Calculated properties

[r2SCAN+D3(BJ)] C31H19N3 in Cc, at 4.5 GPa (remark: doubtful: the cell isn't fully relaxed): computed smallest direct gap = 2.256 eV
[HSE] monoclinic ordered Ca2Mg0.5Cd0.5PAs in Cm, no. 8, biaxial ε∥ = +1%, (001) plane: computed smallest direct gap = 2.050 eV, strain energy = 1.524 meV/atom, ⟨σ∥⟩ (tension positive) = 1.046 GPa
[rVV10] CF3I in Cmce, at 0.5 GPa: computed smallest direct gap = 3.126 eV
[HSE06+D3] rhombohedral S3 Se3 Sn2 Ti1 in R3, no. 146, +2% axial strain in the [11-20] direction: computed smallest direct gap = 1.283 eV, strain energy = 2.729 meV/atom, uniaxial stress (+ tensile, − compressive) = 1.879 GPa
[revTPSS] rhombohedral H6 Ni1 Pb1 in R-3m, no. 166, biaxial ε∥ = +1.2%, (10-10) plane: computed smallest direct gap = 2.615 eV
[evGW0@r2SCAN] hexagonal ordered W0.25Mo0.75Se2 in P-6m2, no. 187: computed smallest direct gap = 2.054 eV
[r2SCAN+rVV10] Ba2TiSnS6 in P4mm (remark: doubtful: the gap is so narrow that the bands may be crossed or inverted): computed smallest direct gap = 0.203 eV
[r²SCAN] orthorhombic B1 N2 Sc1 in Pmma, no. 51: computed smallest direct gap = 1.698 eV
[HSE] tetragonal ordered Cd0.8Zn0.2Se in I-4, no. 82: computed smallest direct gap = 1.618 eV, directional harmonic mean hole mass ⟨1/mh*⟩⁻¹ = 0.266 m0
[LDA] tetragonal Al1 Cu1 S2 in P42/m, no. 84: computed smallest direct gap = 3.167 eV; vs experimental value: Al1 Cu1 S2 (chalcopyrite, I-42d): band gap 3.5 eV
[GW (G0W0 from HSE06)] monoclinic Cl2 Hg1 S1 Sb2 Se1 in Cm, no. 8, biaxial ε∥ = +2%, (100) plane: computed smallest direct gap = 2.538 eV
[TPSSh] orthorhombic Mg1 S4 Ta2 in Imm2, no. 44, at 8 GPa: computed smallest direct gap = 0.974 eV
[PBE0+SOC] Li2SiTeO6 in R3: computed smallest direct gap = 6.714 eV, G_VRH = 42.30 GPa, isotropic Young's modulus in the Voigt–Reuss–Hill (VRH) scheme = 110.4 GPa, stiffness matrix element C11 = 327.0 GPa, stiffness matrix element C12 = 117.1 GPa, stiffness matrix element C13 = 9.39 GPa
[r2SCAN0] trigonal B2 Ca1 F8 in P-3m1, no. 164, biaxial ε∥ = -0.8%, (0001) plane: computed smallest direct gap = 11.69 eV
[HSE] orthorhombic Al2 Ga1 N3 in Amm2, no. 38, at the lattice parameters of InAl2N3: computed smallest direct gap = 2.622 eV; vs experimental value: Al2 Ga1 N3 (alloy, P63mc): band gap 4.87 eV (film, optical transmittance and reflectance)
[GLLB-SC] zircon ScVO4: computed smallest direct gap = 4.654 eV; vs experimental value: optical gap 3.49 eV (77 K, lowest band of the luminescence excitation spectrum)
[HSE] tetragonal Ga2 S2 Te1 in I41md, no. 109, biaxial ε∥ = -3%, (110) plane: computed smallest direct gap = 2.954 eV
[SCAN0] SnSi5 in P2/c: computed smallest direct gap = 1.528 eV
[LAK] tetragonal Al4 B2 P3 Sb3 in P-4m2, no. 115 (remark: doubtful: the gap is so narrow that the bands may be crossed or inverted): computed smallest direct gap = 0.213 eV
[HSE] RbKTiCl6 in I-4, on the lattice of RbKZrCl6: computed smallest direct gap = 3.693 eV
[GW (G0W0 from r2SCAN)] K2ZrTiO6 in Cm, +0.8% uniaxial strain along [100]: computed smallest direct gap = 4.622 eV
[r²SCAN] rhombohedral La1 O6 Sr2 Ta1 in R-3, no. 148: computed smallest direct gap = 4.460 eV
[LDA] beta-TaNO: computed smallest direct gap = 2.057 eV; vs experimental value: smallest direct gap 2.67 eV (powder, optical)
[PBE0] PoBiBr in P3m1: computed smallest direct gap = 1.719 eV, median energy of optical transitions = 4.164 eV
[LAK] InGa2BN4 in P-4m2: computed smallest direct gap = 1.841 eV
[GLLB-SC] Cu2SiSe3 in Cc, +4.5% biaxial strain in the (100) plane, other dimensions held: computed smallest direct gap = 0.903 eV
[LDA] Bi1 S3 Sb1, 2D form: computed smallest direct gap = 1.208 eV
[DD-RSH-CAM] tetragonal C1 S2 in P42/mnm, no. 136: computed smallest direct gap = 5.197 eV
[r2SCANh] monoclinic I1 O1 Sc1 in C2/m, no. 12: computed smallest direct gap = 3.162 eV
[DD-r2SCANH] monoclinic H8 Sn1 Sr2 in C2/m, no. 12: computed smallest direct gap = 4.479 eV, median energy of optical transitions = 8.414 eV
[DD-r2SCANH] monoclinic H7 N1 S1 Si2 in Cc, no. 9, biaxial ε∥ = -0.75%, (001) plane (remark: doubtful: the cells may differ in a second way, such as a distortion that only some of them made, so their differences needn't come from the stated change): computed smallest direct gap = 5.245 eV
[PBEsol0] α-GeSe, biaxial ε∥ = -3%, (001) plane: computed smallest direct gap = 2.105 eV; vs experimental value: unstrained GeSe (Pnma): smallest direct gap 1.15 eV (single crystal, room-temperature absorption)